Simulation summary

Calculations on GeAs2S2Te2 [#44] (P = 2 GPa) with DFT-LDA yield a volume of 22.6 A^3/atom.

Calculations on SrCa2F6 [P-3m1] with revPBE+D3(BJ) yield a volume of 14.9 A^3/atom.

Calculations on cubic tetranickel nitride with DFT (PBEsol) yield a volume of 9.9 A^3/atom.

Calculations on MoFe2Al [#139] (+0.75% isotropic strain within the (001) plane) with EAM (force field) yield a volume of 13.7 A^3/atom.

Calculations on NbTi2MoN4 [#123] (P = 2 GPa) with DFT (PBEsol) yield a volume of 9.7 A^3/atom.

Calculations on ordered AlP0.75As0.25 [#121] (-0.5% isotropic strain within the (001) plane) with MACE-MPA-0 (machine-learned potential) yield a volume of 21.2 A^3/atom.

With SevenNet-l3i5 (machine-learned potential), we obtain for Heusler Ni2MnSn a volume of 13.8 A^3/atom. Experiment gives it a volume of 13.91 Å³/atom (diffraction).

Calculations on FePtPd2Ni4 [Pmm2] (+1% biaxial strain in the (010) plane) with DFT (PBEsol) yield a volume of 12.4 A^3/atom.

Calculations on Ta2AlN3 [#187] (P = 4 GPa) with SevenNet-l3i5 (machine-learned potential) yield a volume of 10.1 A^3/atom.

Calculations on Ga4PN3 [#215] with MACE-MPA-0 (machine-learned potential) yield a volume of 13.8 A^3/atom.

Calculations on TaNbCo6 [P4/mmm] with WC yield a volume of 11.6 A^3/atom.

Calculations on gallium antimonide with DFT (PBEsol) yield a volume of 28.5 A^3/atom.

With rSCAN, we obtain for BaSnCO [#156] (P = 4 GPa) a volume of 19.6 A^3/atom.

Calculations on InGaAlN3 [#186] with DFT (r2SCAN) yield a volume of 12.4 A^3/atom.

Calculations on Cu3CS [#47] with DFT (PBE) yield a volume of 12.9 A^3/atom.

Calculations on ordered GaAs0.5Sb0.5 [#156] with DFT (PBEsol) yield a volume of 25.6 A^3/atom.

With rev-vdW-DF2, we obtain for WNbSe4 [#187] a volume of 21.3 A^3/atom.

With MACE-MPA-0 (machine-learned potential), we obtain for ordered Cd0.5Hg0.5S [#115] (-2.25% isotropic strain within the (001) plane) a volume of 26.4 A^3/atom.

With DFT (PBEsol), we obtain for LaScAl2O6 [#44] (+4.5% isotropic strain within the (010) plane) a volume of 10.8 A^3/atom.

Calculations on ordered Ge0.9Si0.1 [#160] (+1.5% isotropic strain within the (10-10) plane) with Tersoff (force field) yield a volume of 22.9 A^3/atom.

With PBE+D3(BJ), we obtain for VSn3S4Se4 [#164] a volume of 22.4 A^3/atom.

Calculations on FePtNi2 [Pmmm] with EAM (force field) yield a volume of 11.5 A^3/atom.

With r2SCAN+D3(BJ), we obtain for AlB3N4 [#44] (P = 3 GPa) a volume of 9.4 A^3/atom.

Calculations on Mn3S2Se [#119] (NSP calculation) with DFT (PBEsol) yield a volume of 15.8 A^3/atom.

Calculations on TiSiC2 [#160] (+0.8% [11-20] uniaxial strain) with DFT (PBEsol) yield a volume of 11.6 A^3/atom.

Calculations on ordered Ba0.5Ca0.5TiO3 [#121] with rigid-ion Morse (force field) (remark: doubtful) yield a volume of 12.2 A^3/atom.

Calculations on BaPbTiSnO6 [#216] (+1.2% [001] uniaxial strain) with DFT-LDA yield a volume of 12.8 A^3/atom.

With DFT (PBEsol), we obtain for In5N2As3 [#160] (-0.8% [0001] uniaxial strain) a volume of 22.6 A^3/atom.

Calculations on B33 CuZr with PET-OMat-S (machine-learned potential) yield a volume of 17.5 A^3/atom.

With SevenNet-l3i5 (machine-learned potential), we obtain for Al2CO [P-6m2] a volume of 10.7 A^3/atom.

Calculations on CoNiSi [#216] with DFT (PBE) yield a volume of 12.8 A^3/atom.

With DFT (r2SCAN), we obtain for matlockite-type SrFCl [P4/nmm] a volume of 19.8 A^3/atom. Experimentally, it has a volume of 19.74 Å³/atom (diffraction).